How well do first-principles methods describe K2AuP (Cmcm)?

Volume: calculated: HSE06 28.69 Å³/atom; PBEsol 27.31 Å³/atom; r²SCAN+rVV10 27.23 Å³/atom; PET-OMAD-S (machine-learned potential) 27.21 Å³/atom; rSCAN 27.98 Å³/atom; PBE+D3 27.92 Å³/atom; PBE+D3(BJ) 26.7 Å³/atom; LDA 25.66 Å³/atom; r²SCAN 28.01 Å³/atom; PET-MAD-S 1.6+D3(BJ) (machine-learned potential) 26.86 Å³/atom; PBE 29.13 Å³/atom; PBEsol+D3(BJ) 25.31 Å³/atom; WC 27.41 Å³/atom | lab: 27.90 Å³/atom (diffraction)